tetragonal HfNi6Ga (#123) by PET-OMat-S (machine-learned potential) → C44 119.7 GPa, Poisson's ratio (Voigt–Reuss–Hill average) 0.298, longitudinal wave speed cL in a polycrystal 5.363 km s⁻¹, S-wave velocity of the polycrystalline material 2.877 km s⁻¹, Debye temperature ΘD from the average sound velocity 416.5 K
monoclinic K2PbZrTe4 (#10) by AM05 → computed energy band gap 0.22 eV
rhombohedral Hf2TaC2 (#166) by GGA-PBEsol → mean density of states in a window of roughly ±0.2 eV centred on EF 0.669 states/eV per atom, C11 379.5 GPa, C12 80.75 GPa, C13 105.3 GPa, C33 363.0 GPa, C44 9.48 GPa
monoclinic HfVS2Se2 (#12) by r²SCAN (remark: doubtful: it includes the strain energy of another functional's geometry) → formation energy per atom -1.27 eV/atom
cubic SrGeCl6 (#225) by HSE06 → Poisson's ratio (Voigt–Reuss–Hill average) 0.343
tetragonal AuGaSe2 (#84) by GGA-PBEsol → C13 6.00 GPa, C33 50.64 GPa, C44 3.55 GPa, Poisson's ratio (Voigt–Reuss–Hill average) 0.256, longitudinal wave speed cL in a polycrystal 1.672 km s⁻¹, S-wave velocity of the polycrystalline material 0.957 km s⁻¹
stannite copper zinc tin sulphide, uniaxial [100] strain of +0.75% by GGA-PBEsol → minimum optical phonon frequency ω_min at the Γ point (imaginary modes negative) 72.68 cm⁻¹
LiFeTi2O6 (R3) by HSE06 (remark: not the ground state) → magnetic moment 0.50 μ_B/atom
hexagonal Ti3MgN2 (#194) by r²SCAN → mean atomic volume 12.9 Å³ per atom
rhombohedral ZnGa4As4S (#160) by PET-OMat-S (machine-learned potential) → mean atomic volume 23.2 Å³ per atom
CdZn5S4Te2 (P3m1) by HSE12s → computed Eg^dir 0.497 eV
hexagonal Pd2Ge (P-62m), -1% biaxial strain in the (0001) plane by PET-OMat-S (machine-learned potential) → strain energy per atom 0.453 meV per atom, direction-averaged in-plane stress σip (positive for tension) -0.464 GPa
tetragonal AgCuZnSiSe4 (#82) by HSE12 (remark: without LO-TO splitting) → highest Γ-point phonon frequency 423 cm⁻¹
trigonal TiMoP2 (#164) by GGA-PBEsol → mean density of states in a window of roughly ±0.2 eV centred on EF 0.454 states/eV per atom, average electron speed at the Fermi level 3.183 10⁵ m/s, orientationally averaged unscreened plasma frequency 3.339 eV, ħω_p,ab 3.486 eV, ωp ∥ c 3.022 eV, direction-averaged resistivity scaling figure of merit (ρ0λ) 17.39 10⁻¹⁶ Ω m²
orthorhombic WVSiGe (#25), lattice fixed to that of WTiSiGe by r²SCAN → electron-phonon resistivity at 300 K 32.9 μΩ-cm
hexagonal TiCoGe (#189), uniaxial [11-20] strain of -3.6% by PET-OMat-S (machine-learned potential) → strain energy per atom 10.63 meV per atom, σ (uniaxial, tension positive) -6.899 GPa
ZrCu3S4 (P-43m), on the lattice of TiCu3S4 by WC (remark: doubtful: the average over energy may be far from the value at the Fermi level itself, and can even change the other way) → mean density of states in a window of roughly ±0.2 eV centred on EF 0.951 states/eV per atom
Na2BrCl (P4/mmm) by PET-MAD-S 1.6 (machine-learned potential) → energy relative to the composition-weighted average of NaBr and NaCl in their Fm-3m forms 13.36 meV per atom
trigonal Ba2OsO6 (#164) by HSE06 → formation energy per atom -1.79 eV/atom
triclinic CsTaOBrF3 (#1) by rVV10 → Debye temperature ΘD from the average sound velocity 155.7 K
Pt2AgGa2 (P-3m1), on the lattice of Pt2ZnGa2 by HISS → mean density of states in a window of roughly ±0.2 eV centred on EF 0.280 states/eV per atom
rhombohedral ScFeO3 (#167) by revTPSS → mean density of states in a window of roughly ±0.2 eV centred on EF 0.597 states/eV per atom, spin polarisation near the Fermi level -45.40 %, maximum local spin moment 3.603 Bohr magnetons [expt.: ScFeO3 (R3c): ordered moment 3.71 μB (for Fe, 5 K, neutron powder diffraction)]
monoclinic Cd3HgZn2Te6 (#8), (100) plane strained biaxially by +2% by HSE06 → computed energy band gap 1.21 eV
rhombohedral SrCaCuGa (#160) by HSE06 → mean density of states in a window of roughly ±0.2 eV centred on EF 0.642 states/eV per atom, average electron speed at the Fermi level 4.451 10⁵ m/s
orthorhombic Pb3SnS2Se2 (#65), pressurized to 2 GPa by r²SCAN → longest Pb bond length in the first coordination shell 3.026 Å, relative volume change -3.555 %
orthorhombic LaIrRh (#74) by r²SCAN → electron-phonon resistivity at 300 K 39.1 μΩ-cm
tetragonal ZnLi3 (#139), lattice fixed to that of ZnAl3 by GGA-PBEsol → basal-plane resistivity scaling figure of merit (ρ0λ) 9.234 10⁻¹⁶ Ω m², c-axis resistivity scaling figure of merit (ρ0λ) 9.089 10⁻¹⁶ Ω m²
CsAlS2 (C2/c) by r²SCAN (remark: without LO-TO splitting) → highest Γ-point phonon frequency 526 cm⁻¹
tetragonal Pb4Zr3O10 (#139) by r²SCAN → formation energy per atom -2.46 eV/atom
cubic SbRh3 (#221), (001) plane strained biaxially by +1.2% by r²SCAN (remark: without LO-TO splitting) → highest Γ-point phonon frequency 227 cm⁻¹
tetragonal Bi2VSbO8 (#82) by LDA (remark: doubtful) → conduction-band effective mass 2.68 m_0
D03-ordered triiron aluminide by LDA (remark: doubtful; without LO-TO splitting) → highest Γ-point phonon frequency 392 cm⁻¹